| crystal | symmetry | case | observed | theory | remark | result |
|---|---|---|---|---|---|---|
| Ca2Pb | Pnma | - | band gap 0.45 eV (approximate) | HSE06 | - | computed direct band gap 0.367 eV |
| silver aluminum sulfide AgAlS₂ | No. 166 | - | AgAlS2 (P3m1): volume 18.14 Å³/atom (diffraction) | r²SCAN | - | atomic volume 19.7 A^3/atom |
| Ga₃InN₃Sb | No. 8 | lattice fixed to that of InAl₃N₃Sb | - | HSE06 | - | computed energy gap 0.00 eV |
| tin bismuth arsenide Sn₄BiAs₂ | No. 1 | - | - | PBEsol | - | unit cell dimension a 7.106 Å; cell parameter along the b axis 7.302 Å; c-axis lattice parameter 8.426 Å; density 6.620 g cm⁻³; nearest-neighbor distance averaged over all atoms 2.750 Å |
| intermetallic MgPt₂Ni | No. 123 | magnetic moments reversed on every other (100) plane | - | PBEsol | doubtful | total magnetic moment per atom 0.19 Bohr magnetons per atom |
| ordered GaSe₀.₇₅S₀.₂₅ | No. 8 | - | - | PBEsol+D3(BJ) | - | reciprocal of the direction-averaged inverse hole effective mass 0.293 m0 |
| intermetallic Ta₄W₃Ru | No. 12 | - | - | MS-B86bl | - | DOS within ~0.4 eV of EF 0.484 states/eV per atom |
| ZnGeN₂ | No. 166 | - | ZnGeN2 (orthorhombic, Pna21): band gap 3.3 eV | PBEsol | - | computed energy gap 0.00 eV |